Calculated properties

monoclinic lithium borohydride (space group Cc)
functional: r2SCAN meta-GGA
bulk modulus: 19 GPa
shear modulus: 10 GPa
Young's modulus: 25 GPa
experimental value: LiBH4 (Pnma): bulk modulus 14.5 GPa

CuAl2Cl8 (space group C2/m)
functional: r²SCAN+rVV10
density: 2.37 g/cm³
energy above competing phases: 38 meV/atom
cohesive energy: 3.54 eV/atom

VW3C4 (space group R3m)
functional: r2SCAN meta-GGA
magnetic moment: 0.09 μB/atom

rhombohedral HgSnSe₂ (space group R-3m)
functional: HSE06 hybrid DFT
computed band gap: 0.26 eV

Ca3MnO4 (space group P2/c)
functional: r²SCAN+U
magnetic moment: 0.00 μB/atom

TiMoP2 (space group P-6m2)
functional: r²SCAN+rVV10
formation energy: -0.97 eV/atom

tetragonal Rb₂Mn₂OSe₂ (space group I4/mmm)
functional: r2SCAN meta-GGA
largest atomic moment: 4.09 μB
magnetisation: 0.00 T
lead of parallel spins over the best other order: -85 meV per magnetic atom

orthorhombic Cs₂Ag₂SnS₄ (space group Fddd)
functional: DFT (PBE)
computed least direct gap: 1.94 eV

Sr2CrTiO6 (space group P4/mbm)
functional: r2SCAN meta-GGA
volume: 11.5 Å³/atom

hexagonal dihafnium sulfide (space group P6₃/mmc)
functional: HSE06+D3
volume: 18.3 Å³/atom

cubic LiPtGa₂ (space group Fm-3m)
functional: r2SCAN meta-GGA
magnetic moment: 0.00 μB/atom

TiPO3F3 (space group P-1)
functional: r²SCAN+rVV10
shear modulus: 21 GPa
Young's modulus: 54 GPa

Ni2ZnAl (space group P4/mmm)
functional: r2SCAN meta-GGA
largest atomic moment: 0.21 μB
magnetisation: 0.00 T
size of the spin polarisation at Fermi level: 0.0 %
lead of parallel spins over the best other order: -0.6 meV per magnetic atom

TlVCl3 (space group Pnma)
functional: r²SCAN+U
largest atomic moment: 2.44 μB
magnetisation: 0.00 T
lead of parallel spins over the best other order: -96 meV per magnetic atom

M'-yttrium tantalate (space group P2/c)
functional: HSE06 hybrid DFT
computed least direct gap: 6.15 eV
density: 7.53 g/cm³
energy above competing phases: -61 meV/atom
experimental value: YTaO4 (C2/c): band gap 5.0 eV (transmittance); YTaO4 (M' monoclinic, P2/c): density 7.55 g/cm³ (lightly doped phosphor)

Th7Ru3 (space group P63mc)
functional: r2SCAN meta-GGA
density: 11.82 g/cm³
energy above competing phases: -52 meV/atom
cohesive energy: 6.47 eV/atom
states at Fermi level: 0.91 per eV per atom

cubic Ta₄Ir₇Si₆ (space group Im-3m), without spin polarization
functional: DFT (PBE)
formation energy: -0.51 eV/atom

orthorhombic BaZn₂(BO₃)₂ (space group P2₁2₁2₁)
functional: r2SCAN meta-GGA
density: 4.61 g/cm³
energy above competing phases: 0 meV/atom
cohesive energy: 5.56 eV/atom

rhombohedral CuTaMoO₆ (space group R3)
functional: HSE06 hybrid DFT
computed band gap: 1.53 eV

AuIn2 (space group Fm-3m)
functional: r2SCAN meta-GGA
shear modulus: 22 GPa
Young's modulus: 59 GPa

ThIr3B2 (space group P6/mmm)
functional: DFT (PBEsol)
volume: 13.7 Å³/atom
experimental value: volume 13.84 Å³/atom (diffraction)

KAgNi2F6 (space group Pmc21)
functional: r²SCAN+U
largest atomic moment: 1.73 μB
magnetisation: 0.00 T
lead of parallel spins over the best other order: -64 meV per magnetic atom

hexagonal GdCdZn (space group P6₃/mmc)
functional: r2SCAN meta-GGA
magnetic moment: 2.56 μB/atom

orthorhombic sodium trisulfide (space group Cmc2₁)
functional: HSE06 hybrid DFT
computed least direct gap: 2.30 eV